First-principles data

Li$_2$ZrCl$_6$ (lithium zirconium chloride) (#148); r2SCAN+rVV10; energy of formation: -2.17 eV/atom
AgPdTe$_2$ (#164); r2SCAN+rVV10; net moment: 0.00 μB/atom
Mn$_2$GeRuO$_6$ (#148); r2SCAN+U; density: 5.87 g/cm³; energy above competing phases: 33 meV/atom
YCoC (#131); r²SCAN; density: 5.79 g/cm³
NaGaGeAs$_2$ (#186); r²SCAN; net moment: 0.00 μB/atom
Pb3ZrS2 (P-3m1); r²SCAN; density: 8.00 g/cm³; cohesive energy: 4.22 eV/atom; states at Fermi level: 0.465 per eV per atom
TlC$_4$N$_3$ (thallium tricyanomethanide) (#2); r²SCAN; density: 3.23 g/cm³; energy above competing phases: 387 meV/atom; cohesive energy: 5.48 eV/atom
K$_3$Na$_3$Lu$_8$O$_{15}$ (#12); r2SCANh; energy of formation: -3.15 eV/atom
PbSnSeS (Pmc21); HSE; calculated least direct gap: 1.37 eV
Na2Fe3Cl8 (R-3m); r²SCAN; calculated least direct gap: 0.98 eV
Li$_3$ScIr$_2$Sb$_2$ (#122); r²SCAN; volume: 16.0 Å³/atom
RbPtAuSe$_2$ (#63); r2SCAN+rVV10; shear modulus: 13 GPa; Young's modulus: 34 GPa
AgPbSbS3 (P21/c); r²SCAN; volume: 24.7 Å³/atom; vs measured: volume = 23.82 Å³/atom (diffraction)
MgZnGa (#129); r²SCAN; net moment: 0.00 μB/atom
Ba$_2$(SeO$_3$)(SeO$_4$) (#11); r2SCANh; calculated band gap: 5.48 eV
GdPt$_2$Si$_2$ (#139); r²SCAN; volume: 17.3 Å³/atom; vs measured: GdPt2Si2 (P4/nmm): volume = 17.17 Å³/atom (diffraction)
KPdCrF6 (Pmmm); r2SCAN+U; energy of formation: -2.50 eV/atom
LiFeF$_4$ (#18); r2SCAN+U; net moment: 0.00 μB/atom
HfRh (#63); GGA-PBE; energy of formation: -0.84 eV/atom; vs measured: HfRh (Pm-3m): formation enthalpy = -191.6 kJ/mol (experimental value quoted from Topor and Kleppa)
KHgZn (#62); r²SCAN; calculated band gap: 0.00 eV
Lu4Pt7Ge6 (Im-3m); r²SCAN; volume: 17.5 Å³/atom
Sr$_2$SnSiO$_6$ (#225); r2SCANh; volume: 11.3 Å³/atom
ZrMnIr$_2$ (#225); r²SCAN; volume: 16.1 Å³/atom
GdAu2Sn (Fm-3m); r²SCAN; bulk modulus: 96 GPa